When Ag7Cu (space group P4/mmm) (-2% biaxial strain in the (110) plane) is calculated with GFN1-xTB (tight binding), the average volume per atom is 18.1 Å³ per atom.
When A15 Nb3Pt (space group No. 223) is calculated with HISS, the average volume per atom is 17.0 Å³ per atom. When it is measured, the volume is 17.16 Å³/atom (diffraction).